We ran r²SCAN on CuAl2AsSe2 in I-4m2 and found that its lattice constant a is 3.954 Å, its lattice constant c is 16.90 Å, its density is 4.404 g/cm³ and its mean distance to the nearest neighbour is 2.424 Å.
We ran r2SCAN+rVV10 on PbSnSeTe in Amm2 ((010) plane strained biaxially by +1%) and found that its lattice constant a is 4.522 Å, its lattice constant b is 4.373 Å, its lattice constant c is 12.33 Å, its density is 7.255 g/cm³, its mean distance to the nearest neighbour is 2.870 Å and its shortest distance from Se to its first shell of neighbours is 2.682 Å.
We ran r²SCAN on CrRh in P4/mmm and found that its lattice constant a is 2.623 Å, its lattice constant c is 3.662 Å, its density is 10.21 g/cm³, its mean distance to the nearest neighbour is 2.606 Å and its mean distance from Rh to its 12 nearest neighbours is 2.612 Å.
When SrNi2As2 in I4/mmm is calculated with r²SCAN, the lattice constant a is 4.087 Å, the lattice constant c is 10.87 Å, the density is 6.488 g/cm³ and the mean distance to the nearest neighbour is 2.532 Å. In experiments on it, a = 4.137, c = 10.188 Å (ThCr2Si2-type tetragonal, single crystal, 124 K, single-crystal x-ray diffraction).
We ran HSE on anticotunnite Li2O (ε_[100] = +0.8%, uniaxial) and found that its lattice constant a is 5.086 Å, its lattice constant b is 3.083 Å, its lattice constant c is 5.798 Å, its density is 2.183 g/cm³, its mean distance to the nearest neighbour is 1.938 Å and its shortest distance from O to its first shell of neighbours is 1.934 Å. Experiment gives unstrained Li2O (Fm-3m) a density of 2013 kg/m³, or 2.013 g/cm³ (298 K).
When magnesium tin arsenide (MgSn2As2) in Cmc21 is calculated with GGA-PBEsol, the lattice constant a is 4.385 Å, the lattice constant b is 16.23 Å, the lattice constant c is 6.789 Å, the density is 5.657 g/cm³, the mean distance to the nearest neighbour is 2.767 Å and the mean distance from As to its 6 nearest neighbours is 2.885 Å.
When Sc3SiO in Pm-3m is calculated with r²SCAN, the lattice constant a is 4.302 Å, the density is 3.732 g/cm³, the mean distance to the nearest neighbour is 2.329 Å and the mean distance from Si to its 12 nearest neighbours is 3.042 Å.
We ran HSE on InGa2Al3Sb6 in P3m1 and found that its lattice constant a is 4.398 Å, its lattice constant c is 21.59 Å, its density is 4.895 g/cm³, its mean distance to the nearest neighbour is 2.677 Å, its shortest distance from Al to its first shell of neighbours is 2.661 Å and its longest distance from Al to its first shell of neighbours is 2.685 Å.